PBEsol predicts that Nb5Ge (space group Cmmm) has a bulk modulus of 183 GPa. PET-MAD-S 1.6 (machine-learned potential) gives Ir2CuZn (space group P4mm) a bulk modulus of 191 GPa. PET-OMat-S (machine-learned potential) predicts that WNi6In (space group P4/mmm) has a bulk modulus of 186 GPa. HSE12 gives antiperovskite Co3CuN a bulk modulus of 194 GPa. rVV10 gives LuSbCl6 (space group C2) a bulk modulus of 14 GPa. PET-MAD-S 1.6+D3(BJ) (machine-learned potential) gives In4SbPBi2 (space group I-4) a bulk modulus of 45 GPa. MACE-MPA-0 (machine-learned potential) gives Fe6BGe2 (space group P-62m) a bulk modulus of 157 GPa. MACE-MPA-0 (machine-learned potential) predicts that Ti3V2WRh3Ga3 (space group Imm2) has a bulk modulus of 200 GPa. SevenNet-l3i5+D3(BJ) (machine-learned potential) predicts that CaAl2O4 (space group Fd-3m) has a bulk modulus of 160 GPa. PBEsol predicts that ScPt6Zn (space group P4/mmm) has a bulk modulus of 236 GPa. PET-MAD-S 1.6 (machine-learned potential) predicts that Ba2Sr2SSe3 (space group Pmmm) has a bulk modulus of 43 GPa. PBEsol predicts that GdOH (space group P4/nmm) has a bulk modulus of 141 GPa. PBEsol predicts that RbNaPdC2 (space group P3m1) has a bulk modulus of 39 GPa. PBEsol predicts that ScCu4ZnAl2 (space group P4/mmm) has a bulk modulus of 121 GPa. PBEsol gives Sr2AlO3H (space group I4mm) a bulk modulus of 104 GPa. r2SCAN gives rock-salt rubidium chloride a bulk modulus of 17 GPa. In the lab, it shows a bulk modulus of 16.2 GPa. HSE06 predicts that GaAl4PAs4 (space group Imm2) has a bulk modulus of 78 GPa. SevenNet-0 (machine-learned potential) predicts that Al2CO (space group I-42d) has a bulk modulus of 136 GPa. r2SCAN gives AuPbBi (space group P3m1) (remark: doubtful: it relaxed to a cell whose proportions differ from the given one's by over 8%) a bulk modulus of 23 GPa. PBEsol gives La2AsSb (space group P4/mmm) a bulk modulus of 63 GPa. PET-MAD-S 1.6+D3(BJ) (machine-learned potential) predicts that BaMgS2O8 (space group R-3) has a bulk modulus of 63 GPa. SevenNet-l3i5 (machine-learned potential) predicts that Mg8Ni3Rh (space group C2/m) has a bulk modulus of 54 GPa. MACE-MPA-0 (machine-learned potential) predicts that Ag2CdZrO4 (space group I-4) has a bulk modulus of 65 GPa. PET-OMat-S (machine-learned potential) predicts that TiW2CN2 (space group P3m1) has a bulk modulus of 315 GPa.